{"compound": "AsCl2Br", "space_group": "#1", "system": "external pressure of 4 GPa", "method": "PET-OMat-S+D3(BJ) (machine-learned potential)", "lowest optical-branch frequency at the BZ center (negative for an imaginary mode) [cm⁻¹]": 77.70}
{"compound": "YOF", "space_group": "#129", "experiment": "YOF (R-3m): band gap 7.2 eV (powder)", "method": "HISS", "calculated minimum direct band gap [eV]": 5.209}